Simulation summary

- ClK3Mo2O7 in P6_3/mmc: TPSS direction-averaged hole mass m_h (harmonic mean) 8.603 m₀
- CdTeMoO6 in P-421m, -3% biaxial strain in the (001) plane: HSE06@PBE calculated VBM–CBM gap 4.3 eV [measured: unstrained CdTeMoO6 (tetragonal, P-421m): band gap = 3.59 eV]
- TaTi3N4 in Pmm2: GGA-PBEsol volume 10 Å3/atom
- Hf2N5Ti2Zr in R3m, (0001)-plane biaxial strain: -1.5%: LDA DOS near E_F (about ±0.2 eV) 0.334 states/eV per atom, strain energy per atom 7.717 meV per atom, mean in-plane stress σ_∥ (positive = tensile) -8.030 GPa
- KCoF3 (potassium cobalt trifluoride) in P4/mmm: r²SCAN (remark: doubtful: the cells may be in different spin or electronic states, so their differences needn't come from the stated change) largest single-site spin moment (m_max) 2.679 μB [measured: ordered moment = 3.33 μB (powder, for Co, neutron diffraction)]
- N5Sc3Y2 in R-3m, (0001)-plane biaxial strain: -4.5%, cell clamped out of plane: GGA-PBE strain energy per atom 80.55 meV per atom, mean in-plane stress σ_∥ (positive = tensile) -24.36 GPa
- Co8Mo3Ti in P-4m2, (001)-plane biaxial strain: +2%: GGA-PBE net magnetization 0.4 μB per atom
- LiPN2 in I-42d, -1.5% biaxial strain in the (001) plane, other dimensions held: r²SCAN direction-averaged hole mass m_h (harmonic mean) 1.285 m₀